Calculated properties

| formula | space group | system | theory | remark | result | experimental value |
|---|---|---|---|---|---|---|
| TiCr3N4 | Pm-3m | - | SCAN | - | mean density of states in a window of roughly ±0.2 eV centred on EF 0.158 states/eV per atom; DOS spin polarization near EF -51.36 %; largest single-site spin moment (m_max) 2.665 μ_B | - |
| Co1 Ru4 | P-3m1, trigonal | - | DFT-PBE | - | mean density of states in a window of roughly ±0.2 eV centred on EF 0.932 states/eV per atom; DOS spin polarization near EF -11.06 %; largest single-site spin moment (m_max) 1.507 μ_B | - |
| Co1 Cu3 Ni2 Sn2 | Pm, monoclinic | uniaxial [100] strain of +1.5% | DFT-PBEsol | - | mean density of states in a window of roughly ±0.2 eV centred on EF 0.602 states/eV per atom; strain energy per atom 1.026 meV/atom; longitudinal stress in uniaxial tension (+) or compression (−) 1.793 GPa | - |
| C1 N4 Nb3 V2 | Amm2, orthorhombic | (010) plane strained biaxially by +4.5%, remaining dimensions unchanged | DFT-PBE | - | mean density of states in a window of roughly ±0.2 eV centred on EF 0.449 states/eV per atom | - |
| Al1 W1 | P4/mmm, tetragonal | - | PBEsol+SOC | - | mean density of states in a window of roughly ±0.2 eV centred on EF 0.566 states/eV per atom; average Fermi velocity 7.259 10⁵ m/s | - |
| Ga2 N1 P1 | P3m1, trigonal | keeping the Al2NP lattice | DFT-PBEsol | - | mean density of states in a window of roughly ±0.2 eV centred on EF 0.079 states/eV per atom | - |
| B4 Hf3 N1 Zr2 | R3m, rhombohedral | - | DFT-PBEsol | - | mean density of states in a window of roughly ±0.2 eV centred on EF 0.363 states/eV per atom | - |
| Nb1 Pt1 S4 | - | ultrathin sheet, biaxial in-plane strain ε = +4.8% | GFN1-xTB (tight binding) | doubtful: the average over energy may be far from the value at the Fermi level itself, and can even change the other way | mean density of states in a window of roughly ±0.2 eV centred on EF 0.737 states/eV per atom | - |
| Pt1 Si4 Ti1 Zr2 | Pm, monoclinic | (100) plane strained biaxially by +2%, remaining dimensions unchanged | DFT-r2SCAN | - | mean density of states in a window of roughly ±0.2 eV centred on EF 0.422 states/eV per atom; strain energy per atom 11.37 meV/atom; ⟨σ∥⟩ (tension positive) 5.322 GPa | - |
| Ni1 Pd2 Pt1 Si4 | Pm, monoclinic | (001) plane strained biaxially by +2%, remaining dimensions unchanged | DFT (LDA) | - | mean density of states in a window of roughly ±0.2 eV centred on EF 0.270 states/eV per atom; strain energy per atom 12.65 meV/atom; ⟨σ∥⟩ (tension positive) 7.576 GPa | - |
| Al1 Co4 Fe2 In1 | R-3m, rhombohedral | - | SCAN | doubtful | mean density of states in a window of roughly ±0.2 eV centred on EF 0.443 states/eV per atom; DOS spin polarization near EF -16.07 % | - |
| ordered Zr0.25Ti0.75N | R-3m, rhombohedral | (0001) in-plane biaxial strain of -1.5% | DFT-PBE | - | mean density of states in a window of roughly ±0.2 eV centred on EF 0.398 states/eV per atom; strain energy per atom 7.315 meV/atom; ⟨σ∥⟩ (tension positive) -7.592 GPa | - |
| Rh1 Ti1 | P4/mmm, tetragonal | (110) in-plane biaxial strain of -3% | revTPSS | - | mean density of states in a window of roughly ±0.2 eV centred on EF 1.184 states/eV per atom; average Fermi velocity 3.683 10⁵ m/s; strain energy per atom 24.10 meV/atom; ⟨σ∥⟩ (tension positive) -8.975 GPa | - |
| Se2 Te4 Ti3 | P3m1, trigonal | - | DFT (LDA) | - | mean density of states in a window of roughly ±0.2 eV centred on EF 0.454 states/eV per atom | - |
| ZrCl3 | P63/mcm | -1% biaxial strain in the (11-20) plane | DFT-PBEsol | doubtful | mean density of states in a window of roughly ±0.2 eV centred on EF 0.393 states/eV per atom | - |
| Ag2InTaO5 | P4mm | at 5 GPa | revPBE | - | mean density of states in a window of roughly ±0.2 eV centred on EF 0.041 states/eV per atom | - |
| Ni2GaSb | Pmn21 | - | DFT-PBEsol | - | mean density of states in a window of roughly ±0.2 eV centred on EF 0.314 states/eV per atom | - |
| SbGaSe2Te | Cm | - | PBE+D3 | - | mean density of states in a window of roughly ±0.2 eV centred on EF 0.177 states/eV per atom | - |
| C1 Ge7 | P-43m, cubic | (001) in-plane biaxial strain of +1.5% | DFT-PBEsol | - | mean density of states in a window of roughly ±0.2 eV centred on EF 0.108 states/eV per atom; strain energy per atom 3.689 meV/atom; ⟨σ∥⟩ (tension positive) 2.020 GPa | - |
| Pt3 Se4 Te2 | P3m1, trigonal | - | optB88-vdW | - | mean density of states in a window of roughly ±0.2 eV centred on EF 0.320 states/eV per atom | - |
| full-Heusler MnCo2Ge | - | - | DFT-PBEsol | - | mean density of states in a window of roughly ±0.2 eV centred on EF 0.311 states/eV per atom; average Fermi velocity 5.204 10⁵ m/s; DOS spin polarization near EF 96.79 %; largest single-site spin moment (m_max) 2.996 μ_B | ordered moment = 3.25 μB (for Mn, XMCD) |
| Zr2InN | P63/mmc | - | TPSS | - | mean density of states in a window of roughly ±0.2 eV centred on EF 0.404 states/eV per atom | - |
| In1 Sn1 | P3m1, trigonal | - | DFT-PBEsol | - | mean density of states in a window of roughly ±0.2 eV centred on EF 0.489 states/eV per atom; average Fermi velocity 9.760 10⁵ m/s | - |
| Ag1 Mg2 Pd1 | P4/mmm, tetragonal | (110) in-plane biaxial strain of +1.2% | DFT-PBE | - | mean density of states in a window of roughly ±0.2 eV centred on EF 0.354 states/eV per atom; average Fermi velocity 9.478 10⁵ m/s; strain energy per atom 1.815 meV/atom; ⟨σ∥⟩ (tension positive) 1.447 GPa | - |